First-principles data

rev-vdW-DF2 predicts that Pb2 Te3 Zn1 (I4̄m2) has a volume per atom of 41.1 Å^3/atom. Measurements on Mn1 Se1 (P63mc) find a volume of 24.70 Å³/atom (diffraction). GGA-PBEsol predicts that Mn1 Se1 (R3̄m) has a volume per atom of 18.6 Å^3/atom. In the lab, PtSe2 (P-3m1) shows a volume of 20.18 Å³/atom (diffraction). PBE+D3(BJ) predicts that CdI2-type PtSe₂ has a volume per atom of 19.8 Å^3/atom. In experiments on AuCu3 (Pm-3m) at ambient pressure, the volume is 13.08 Å³/atom (diffraction). GGA-PBEsol predicts that auricupride (AuCu₃) (at p = 12 GPa) has a volume per atom of 12.1 Å^3/atom. PET-MAD-S 1.6 (machine-learned potential) gives Ge3 Si12 Sn1 (R3m) a volume per atom of 21.4 Å^3/atom. SevenNet-l3i5 (machine-learned potential) predicts that Al1 As1 Ga1 Sb1 (R3m) has a volume per atom of 26.4 Å^3/atom. GGA-PBE gives Cr1 Mo1 O4 (Cmm2) a volume per atom of 10.5 Å^3/atom. Experiment gives SnO2 (P42/mnm) a volume of 11.92 Å³/atom (diffraction). CHGNet 0.3.0 (machine-learned potential) predicts that pyrite-type SnO₂ has a volume per atom of 11.5 Å^3/atom. Measurements on LuTaO4 (P2/c) find a volume of 11.92 Å³/atom (diffraction). RPBE predicts that M-type LuTaO₄ has a volume per atom of 12.3 Å^3/atom. Experimentally, Pt (Fm-3m) has a volume of 15.09 Å³/atom (diffraction). GGA-PBEsol gives Pt (Fm-3m) a volume per atom of 15.0 Å^3/atom. MACE-MPA-0+D3(BJ) (machine-learned potential) gives Al1 Ga1 In2 O6 (Cm) (under biaxial strain of +1% in the (100) plane) a volume per atom of 11.9 Å^3/atom. Experiment gives Co1 Se1 (P63/mmc) at ambient pressure a volume of 15.12 Å³/atom (diffraction). vdW-DF-C09 gives Co1 Se1 (P6₃/mmc) (at p = 8 GPa) a volume per atom of 13.9 Å^3/atom.